Calculated properties

crystal & symmetry & system & theory & remark & result & measured \\
\hline
beta-bismuth tantalate & - & nickel substituting for tantalum (NiTa) (site 1 of 2), 1 out of 4 & B1WC & - & computed width of the largest electronic gap close to E$_F$ 1.894 eV; computed E$_{LUMO}$ − E$_{HOMO}$ 1.036 eV; total magnetic moment per cell 1 μ_B; maximum atom-resolved spin moment 0.279 μ_B & undoped BiTaO4 (P-1): band gap 3.06 eV (powder, UV-vis diffuse reflectance) \\
ordered Cd$_{0.4}$Zn$_{0.6}$S$_{0.2}$Se$_{0.8}$ & C2 & - & HSE06 & - & mean atomic volume 24.6 Å³/atom & - \\
hexagonal Nb$_5$Ge$_3$ & - & neutral niobium vacancy defect (VNb) (8-fold site), 32-atom supercell, Ge-rich conditions & LDA & doubtful: it includes the strain energy of another functional's geometry & E$_{form}$ 1.07 eV & - \\
TaMoCN & P-3m1 & neutral O interstitial, 32-atom cell & r2SCAN+rVV10 & - & electronic DOS in a window of about ±0.4 eV centered on the Fermi energy 0.330 states/eV per atom & - \\
(100) MgYAl$_4$ surface & Immm & t$_{film}$ = 6.7 Å & MS-B86bl & doubtful: it includes the strain energy of another functional's geometry & E$_{surf}$ 1.07 J m⁻² & - \\
In$_5$Ga$_2$Te$_5$Se$_2$ & Cm & aluminum substituting for indium (AlIn) (site 4 of 5), 1 out of 15 & r2SCAN & - & electronic DOS in a window of about ±0.4 eV centered on the Fermi energy 0.381 states/eV per atom & - \\
Ga$_3$Se$_4$ & P$\bar{4}$3m & neutral carbon interstitial (C$_{i}$), 28-atom supercell, Se-rich conditions & WC & doubtful: it includes the strain energy of another functional's geometry & E$_{form}$ 2.23 eV & - \\
(11$\bar{2}$0) NaZrS$_2$ surface & R$\bar{3}$m & t$_{film}$ = 5.4 Å & r2SCAN+SOC & - & electronic DOS in a window of about ±0.2 eV centered on the Fermi energy 0.167 states/eV per atom & - \\